Calculated properties

Q: What does revPBE give for AgAuSn [I4mm] (remark: doubtful: it includes the strain energy of another functional's geometry)?
A: The formation energy per atom is 0.0 eV per atom.

Task: estimate the GLLB-SC result for a Te_S center in orthorhombic germanium monosulfide (1 of 16 replaced).
Answer: calculated largest gap near E_F 1.834 eV and calculated gap between the highest occupied and lowest unoccupied levels 1.834 eV
In experiments on undoped GeS (Pnma), the band gap is 1.59 eV (single crystal, room-temperature absorption).